First-principles data

1. NiSb (space group Fm-3m): DFT (PBE) volume 18.2 Å³/atom [experimental value: NiSb (P63/mmc): volume 17.28 Å³/atom (diffraction)]
2. monoclinic SiSn (space group Cm, no. 8): DFT (PBEsol) volume 26.6 Å³/atom
3. brookite TiO2 (space group Pbca), -3% biaxial strain in the (001) plane: DFT (PBE) volume 10.7 Å³/atom [experimental value: unstrained TiO2 (Pbca): volume 10.72 Å³/atom (diffraction)]
4. rock-salt calcium sulfide, +1.5% (001) biaxial strain: optB88-vdW volume 23.5 Å³/atom [experimental value: unstrained CaS (Fm-3m): volume 23.03 Å³/atom (diffraction)]
5. monoclinic RuPd₂NiSi₄ (space group Pm, no. 6), uniaxial [100] strain of +2.4%: DFT (PBE) volume 14.1 Å³/atom
6. rhombohedral In₃AlO₆ (space group R3, no. 146), +2.4% (101̄0) biaxial strain: DFT (PBE) volume 12.3 Å³/atom
7. NbWN2Cl2 (space group Cm): vdW-DF-C09 volume 14.8 Å³/atom
8. Nb3WO8 (space group C2/m), -0.75% biaxial strain in the (001) plane: PET-OMat-S (machine-learned potential) volume 12.3 Å³/atom
9. rhombohedral IrCo₃GeSi₃ (space group R3, no. 146), at p = 5 GPa: DFT (PBE) volume 11.8 Å³/atom
10. WP2 (space group C2/m), +2.4% uniaxial strain along [001]: PET-MAD-S 1.6 (machine-learned potential) volume 14.9 Å³/atom [experimental value: unstrained WP2 (C2/m): volume 14.60 Å³/atom (diffraction)]
11. monoclinic La₂Ir₂Ga₃Sb₃ (space group Cm, no. 8), +2% (001) biaxial strain: DFT (PBE) volume 23.8 Å³/atom
12. Ni2Si (space group Pnma), -0.5% uniaxial strain along [001]: PET-OMAD-S (machine-learned potential) volume 10.6 Å³/atom [experimental value: unstrained Ni2Si (Pnma): volume 10.92 Å³/atom (diffraction)]
13. PbAsO3 (space group Fm-3m): DFT (PBEsol) volume 12.4 Å³/atom
14. monoclinic Ta₃VO₁₀ (space group Pm, no. 6), at p = 20 GPa: DFT (PBEsol) volume 12.3 Å³/atom
15. cubic YO (yttrium monoxide) (space group F4̄3m, no. 216), -1% (110) biaxial strain: DFT (PBE) volume 18.3 Å³/atom
16. trigonal TiS₂ (titanium disulfide) (space group P3̄m1, no. 164): GFN1-xTB (tight binding) (remark: doubtful: it relaxed to a cell whose proportions differ from the given one's by over 8%) volume 17.3 Å³/atom [experimental value: volume 18.96 Å³/atom (diffraction)]
17. hexagonal NaGaSeTe (space group P6̄m2, no. 187): PBE+D3(BJ) volume 29.7 Å³/atom
18. tetragonal Sr₂TiRuO₆ (space group I4/m, no. 87), +2.4% (001) biaxial strain: DFT (PBE) volume 12.7 Å³/atom
19. LiHgB2C2 (space group P-3m1), at 6 GPa: PBE+D3(BJ) volume 9.6 Å³/atom
20. orthorhombic GeZrO₃ (space group Amm2, no. 38): PET-OMat-S (machine-learned potential) volume 14.5 Å³/atom
21. CuAu-I ordered InGaAs2 (space group P-4m2), +1.5% uniaxial strain along [110]: AM05 volume 25.7 Å³/atom
22. Ti2CH (space group R-3m): PET-OMat-S (machine-learned potential) volume 10.0 Å³/atom
23. monoclinic Ni₂TeCS₂ (space group P2₁, no. 4), -1% (001) biaxial strain: DFT (PBE) volume 15.7 Å³/atom
24. trigonal VZrS₂Se₂ (space group P3̄m1, no. 164): PBE+D3(BJ) volume 20.0 Å³/atom
25. rhombohedral NaInO₂ (sodium indate) (space group R3̄m, no. 166), +1.6% (0001) biaxial strain: revPBE+D3 volume 13.4 Å³/atom
26. hexagonal TaNbCN (space group P6̄, no. 174), +0.75% (112̄0) biaxial strain: MACE-MPA-0 (machine-learned potential) volume 11.9 Å³/atom
27. MoTaN2 (space group P4/mmm): DFT (PBE) volume 10.5 Å³/atom
28. rhombohedral Li₄Rh₂MgPb (space group R3m, no. 160): DFT (PBEsol) volume 15.3 Å³/atom
29. EuCu4Ga2 (space group I4/mcm): PBE+U volume 16.6 Å³/atom
30. MnTe (space group Cmcm), -2% uniaxial strain along [010]: DFT (PBEsol) volume 20.7 Å³/atom [experimental value: unstrained MnTe (P63/mmc): volume 24.89 Å³/atom (diffraction)]
31. tetragonal RhCuAl₄ (space group P4/mmm, no. 123), at p = 3 GPa: MACE-MPA-0 (machine-learned potential) volume 16.2 Å³/atom
32. orthorhombic Nb₂CSi (space group Pmmn, no. 59), at p = 3 GPa: MACE-MPA-0 (machine-learned potential) volume 13.8 Å³/atom